Computed values

## ZrSi2 [Cmcm]
DFT-LDA results
cell volume per atom: 16.1 A^3/atom
lab value: volume 16.71 Å³/atom (diffraction)

## Al3Ti5C [P6_3/mcm]
PET-OMAD-S (machine-learned potential) results
lowest zone-centre optic mode frequency (negative when imaginary): 57.95 cm⁻¹

## Nb3Mo3GaGe [R3]
PET-OMAD-S (machine-learned potential) results
K_0: 188 GPa

## C12H6N2O2S [P21/c], at 6 GPa
DFT-LDA results
calculated VBM–CBM gap: 1.48 eV

## Zr2C3 [Cmcm]
vdW-DF3-opt1 results
D(E) averaged from about 0.2 eV below to about 0.2 eV above E_F: 0.179 states/eV per atom

## Ni3P2 [P-4m2], +2% uniaxial strain along [100]
r2SCAN meta-GGA results
D(E) averaged from about 0.2 eV below to about 0.2 eV above E_F: 0.726 states/eV per atom
E(ε) − E(0): 1.762 meV/atom
uniaxial normal stress (compression negative): 1.930 GPa

## Al4NiCoRu2 [P4/mmm]
MACE-MPA-0 (machine-learned potential) results
C44: 108.4 GPa
Poisson's ratio from the Hill-averaged bulk and shear moduli: 0.250
polycrystalline P-wave velocity: 6.830 km s⁻¹
polycrystalline transverse sound velocity: 3.944 km s⁻¹
θ_D from elastic constants: 557.2 K

## LaRuSnSi [P21/m]
DFT (PBEsol) results
K_0: 110 GPa

## Ga5B2P4Sb3 [R3m]
DFT (PBEsol) results
formation energy: -0.08 eV per atom

## NbLu2NaO6 [R3], R3 ordering, 75% unlike pairs
r2SCAN meta-GGA results
energy per atom referenced to the R3-ordered phase with 100% unlike pairs: -15.22 meV/atom

## HgAg2GeS2Te2 [Aem2]
PET-OMat-S (machine-learned potential) results
highest Γ-point phonon frequency of the simulation cell: 335.5 cm⁻¹
ΔE vs. Fmm2 order: -3.184 meV/atom

## LiGeBiSe3 [P3m1]
GAM results
electron effective mass m*: 0.33 m0